First-principles data

MgCd2Se3 [Cc], (010) surface; r2SCAN+rVV10; specific surface energy: 0.52 J/m2
ZnInGaO4 (indium gallium zinc oxide) [Cmcm, #63]; the study of doping limits (r2SCAN, against HSE06's band edges); n-type pinning energy below the CBM: -0.74 eV
B4 zinc oxide; r2SCAN+U; average volume per atom: 11.8 Å³/atom [observed: volume = 11.90 Å³/atom (298 K, diffraction)]
rock-salt yttrium monosulfide, neutral Y monovacancy; r2SCAN; vacancy-induced Δμ_tot: 0.00 Bohr magnetons